Computed values

1. rhombohedral AsLa2Se (No. 166): r2SCAN+D3(BJ)-ATM mean atomic volume 28.8 Å³ per atom
2. AlB2-type hafnium diboride: PET-OMAD-S (machine-learned potential) mean atomic volume 9.8 Å³ per atom [lab value: volume 9.90 Å³/atom (diffraction)]
3. tetragonal AsO2Y2 (No. 139): HSE mean atomic volume 18.1 Å³ per atom
4. AlB5P5As (Pm): PET-OMat-S (machine-learned potential) mean atomic volume 13.4 Å³ per atom
5. trigonal PtB (platinum monoboride) (No. 164): MS0 mean atomic volume 11.3 Å³ per atom [lab value: PtB (P63/mmc): volume 9.91 Å³/atom (diffraction)]
6. orthorhombic ruthenium silicide Ru5Si (No. 65): r²SCAN mean atomic volume 13.4 Å³ per atom
7. orthorhombic Mg2TiO4 (magnesium orthotitanate) (No. 55): r²SCAN mean atomic volume 10.2 Å³ per atom
8. monoclinic cadmium tin selenide CdSnSe2 (No. 12): rev-vdW-DF2 mean atomic volume 25.9 Å³ per atom
9. orthorhombic Nb2Mo4IrPt intermetallic (No. 47): PET-OMat-S (machine-learned potential) mean atomic volume 16.2 Å³ per atom
10. cubic magnesium indium oxide MgIn3O (No. 221): HSE mean atomic volume 22.5 Å³ per atom
11. YScCS (P63mc): GGA-PBEsol mean atomic volume 16.7 Å³ per atom
12. trigonal Cd5Se2Te4Zn (No. 156): TM (remark: doubtful: the cell isn't fully relaxed) mean atomic volume 31.2 Å³ per atom
13. Ni2SiO4 (Fd-3m), +0.8% biaxial strain in the (110) plane: SevenNet-0 (machine-learned potential) mean atomic volume 9.7 Å³ per atom [lab value: unstrained Ni2SiO4 (Fd-3m): volume 9.30 Å³/atom (293 K, diffraction)]
14. rhombohedral calcium palladium hydride CaPdH2 (No. 166): BEEF-vdW mean atomic volume 15.3 Å³ per atom
15. rhombohedral ordered Cd0.25Hg0.25Zn0.5Se (No. 160): SevenNet-0 (machine-learned potential) mean atomic volume 26.9 Å³ per atom
16. tetragonal MnSn2 (manganese distannide) (No. 140): MACE-MPA-0 (machine-learned potential) mean atomic volume 20.2 Å³ per atom [lab value: volume 20.13 Å³/atom (diffraction)]
17. HfP2 (P6/mmm): rev-vdW-DF2 mean atomic volume 16.2 Å³ per atom
18. orthorhombic Ta3W4Ru intermetallic (No. 25): PET-OMAD-S (machine-learned potential) mean atomic volume 16.4 Å³ per atom
19. In4CN2O (I-42m): HSE12s mean atomic volume 15.7 Å³ per atom
20. hexagonal zirconium lithium silicide ZrLiSi (No. 187): HISS mean atomic volume 15.8 Å³ per atom
21. orthorhombic ordered Cs0.2Rb0.8I (No. 71): GGA-PBEsol mean atomic volume 50.0 Å³ per atom
22. hexagonal CuCo5 intermetallic (No. 189): r²SCAN mean atomic volume 10.8 Å³ per atom
23. trigonal Al2As3B (No. 156): DFT-LDA mean atomic volume 19.3 Å³ per atom
24. orthorhombic ordered Sr0.5Ca0.5Cu (No. 38): PET-OMat-S (machine-learned potential) mean atomic volume 26.0 Å³ per atom
25. monoclinic potassium lutetium bromide K3LuBr6 (No. 12): rev-vdW-DF2 mean atomic volume 36.4 Å³ per atom
26. orthorhombic Ag2S2SnTe (No. 44): GGA-PBEsol mean atomic volume 26.2 Å³ per atom
27. tetragonal BrCdCl2Rb (No. 123): AM05 mean atomic volume 30.1 Å³ per atom
28. Hg2Zn3Se4Te (R3m), at 8 GPa: MACE-MPA-0 (machine-learned potential) mean atomic volume 24.4 Å³ per atom
29. tetragonal francium cadmium hydride Fr2CdH4 (No. 139): PET-MAD-S 1.6+D3(BJ) (machine-learned potential) (remark: doubtful: it relaxed to a cell whose proportions differ from the given one's by over 8%) mean atomic volume 23.8 Å³ per atom
30. orthorhombic cobalt nickel boride CoNiB2 (No. 38), at 4 GPa: HSE mean atomic volume 7.6 Å³ per atom
31. tetragonal HfZrZnGa intermetallic (No. 119): PET-OMAD-S (machine-learned potential) mean atomic volume 17.7 Å³ per atom
32. GeBi2Te4 (R-3m), -1.5% uniaxial strain along [0001]: rVV10 mean atomic volume 33.7 Å³ per atom [lab value: unstrained GeBi2Te4 (R-3m): volume 29.61 Å³/atom (diffraction)]